We ran OFR2 on CuTi3 [#139] and found that its calculated electronic band gap is 0.00 eV.
We ran SG4 on AgYCaS3 [#12] (remark: doubtful) and found that its reciprocal of the direction-averaged inverse hole effective mass is 0.413 m_0.
We ran rVV10 on CaBi2O4 [C2/m] and found that its largest normal-mode wavenumber at the simulation cell's Brillouin-zone center is 626.2 cm⁻¹.
We ran DFT (r2SCAN) on Sr3Ba3P3ICl2 [#8] (biaxially strained by -3.6% in the (001) plane, cell otherwise fixed) and found that its lowest Γ-point phonon frequency excluding acoustic modes (imaginary reported as negative) is 64.07 cm⁻¹.
When Bi2SnIn2 [#12] is calculated with BLYP (remark: doubtful: it includes the strain energy of another functional's geometry), the ΔH_f is 0.20 eV atom⁻¹.
When Ca4SeTe3 [#65] is calculated with MN15-L (remark: doubtful), the conduction-band effective mass is 0.36 m_0.
When Al2Se3 [#9] (ε_biax = +2% in the (001) plane) is calculated with DFT-PBEsol (remark: without LO-TO splitting), the highest Γ-point phonon frequency is 412 cm⁻¹.
We ran DFT-PBEsol on HgMn3Te4 [#1] (uniaxially strained by +3% along [010], zero transverse strain) and found that its largest normal-mode wavenumber at the simulation cell's Brillouin-zone center is 194.4 cm⁻¹, its largest on-site spin moment is 4.236 Bohr magnetons, its E(ε) − E(0) is 5.741 meV/atom and its uniaxial normal stress (compression negative) is 2.009 GPa.
When LiSbF6 [#225] is calculated with DFT-PBEsol, the G_Hill is 15.10 GPa, the Young's modulus E in the Hill approximation is 38.79 GPa, the C11 is 53.89 GPa, the C12 is 17.97 GPa and the C44 is 13.45 GPa.
We ran hybrid DFT (HSE06) on CdCa4SrSe6 [#12] (ε_biax = -3.6% in the (010) plane) and found that its calculated electronic band gap is 2.87 eV.
We ran HISS on WP2 [Cmc21] (-1% biaxial strain in the (001) plane) and found that its density of electronic states g(E) within roughly 0.2 eV on either side of the Fermi level is 0.122 states/eV per atom, its E(ε) − E(0) is 4.339 meV/atom and its average of the two in-plane principal stresses (tension taken as positive) is -4.900 GPa.
When Al2CO [#115] (ε_biax = -2% in the (001) plane) is calculated with DFT-PBEsol (remark: without LO-TO splitting), the highest Γ-point phonon frequency is 820 cm⁻¹.
When BaSr3S4 [P4/mmm] is calculated with DFT (r2SCAN), the calculated minimum direct band gap is 2.736 eV.
In experiments on CuLaO2 (R-3m), the highest zone-centre phonon is 652 cm⁻¹ (3-layer polytype, powder, Raman). When delafossite CuLaO2 [#166] is calculated with rev-vdW-DF2 (remark: without LO-TO splitting), the highest Γ-point phonon frequency is 627 cm⁻¹.
When AlIn2ScN4 [#166] (ε_biax = +1.2% in the (0001) plane) is calculated with PET-OMat-S (machine-learned potential), the volume is 11.7 Å^3/atom.
We ran DFT (LDA) on Ta2GaC MAX phase [P63/mmc] (+1.2% uniaxial strain along [1-100]) and found that its density of electronic states g(E) within roughly 0.2 eV on either side of the Fermi level is 0.400 states/eV per atom.